Computed values

At the HSE06 level, TbPdAl₅ intermetallic (#123) shows a near-Fermi-level density of states (DOS, window half-width ≈ 0.2 eV) of 0.262 states/eV per atom, a spin polarisation near the Fermi level of -2.84 %, a G_VRH of 67.43 GPa, an isotropic Young's modulus in the Voigt–Reuss–Hill (VRH) scheme of 163.6 GPa, a stiffness matrix element C11 of 203.9 GPa and a stiffness matrix element C12 of 21.99 GPa.

At the r2SCAN level, CrPt₃As₂ (chromium platinum arsenide) (#72) (remark: not the ground state) shows a calculated density of 13.46 g cm⁻³, a mean distance to the closest neighbouring atom of 2.468 Å, a length of lattice vector a of 5.887 Å, a b of 12.06 Å, a c of 5.473 Å and a first-shell ⟨d⟩ at the Pt site of 2.745 Å.

According to r2SCAN, Fe₃Pd₃Mn₂ intermetallic (#47) (remark: not the ground state) has a magnetic moment per atom of 2.28 μ_B/atom.

According to HSE06, NbCo₂ intermetallic (#194) (-0.5% uniaxial strain along [0001]) has a near-Fermi-level density of states (DOS, window half-width ≈ 0.4 eV) of 0.444 states/eV per atom, a spin polarisation near the Fermi level of 7.98 % and a largest atomic spin magnetic moment of 2.197 μB.

At the LDA level, A15 V3Sn (Pm-3n) shows a near-Fermi-level density of states (DOS, window half-width ≈ 0.2 eV) of 1.617 states/eV per atom.

Experiment gives TlInTe2 (I4/mcm) a volume of 32.28 Å³/atom (diffraction). At the LDA level, tetragonal TlInTe₂ (#140) shows an atomic volume of 30.8 Å³ per atom.

At the r2SCAN level, CuIn₂Bi intermetallic (#160) (at 3 GPa) shows a length of lattice vector a of 4.318 Å, a c of 17.50 Å, a calculated density of 8.854 g cm⁻³, a mean distance to the closest neighbouring atom of 2.710 Å, a d_min(Bi–first shell) of 2.790 Å and a longest Bi–neighbour distance in the first coordination sphere of 3.157 Å.

According to PBEsol, Hf2TaSi2Ge (Cmmm) has a heat of formation of -0.44 eV/atom.

According to PBEsol, Pb3Sn3SSe5 (P3m1) has a heat of formation of -0.49 eV/atom.

At the r2SCAN level, InGaSe₂Te (#8) shows a near-Fermi-level density of states (DOS, window half-width ≈ 0.2 eV) of 0.100 states/eV per atom.

According to OFR2, SbInO3 (Cm) has a hole effective mass (harmonic mean over directions) of 1.949 m0.

According to PBEsol+DMFT, FeAlSi2 (Cmcm) has a long-time d-shell moment in the paramagnet (maximum over sites) of 0.104 μB, a max. d-shell μ_inst of 1.570 μB and a mass enhancement m*/m of 1.159.

According to PBEsol, Hf4IrZn3 (Pmmm) (remark: without LO-TO splitting) has a top zone-centre optical mode of 209 1/cm.

At the HSE06 level, In₂Ga₃Al₃As₈ (indium gallium aluminum arsenide) (#156) (P3m1 order with 40% unlike pairs) shows a heat of formation of -0.48 eV/atom.

According to PBEsol, Ni3AlSn2 (P4/mmm) (at 2.5 GPa) has a near-Fermi-level density of states (DOS, window half-width ≈ 0.2 eV) of 0.335 states/eV per atom.

At the HLE17 level, Mg4SSe2Te (C222) (C222 order) shows a hole effective mass (harmonic mean over directions) of 1.544 m0.